First-principles data

| formula | space group | case | experiment | functional | atomic volume [A^3/atom] |
|---|---|---|---|---|---|
| As2 Cr1 Ho2 | No. 156 | - | - | DFT-PBE | 21.6 |
| calcium subnitride | No. 166 | - | volume = 24.02 Å³/atom (298 K, diffraction) | r2SCAN+rVV10 | 23.8 |
| LiBaLaTeO6 | F-43m | at 4 GPa | - | DFT-PBE | 12.7 |
| Ge1 Sn1 Te2 | No. 123 | (001) biaxial strain, ε = +3% | - | AM05 | 30.4 |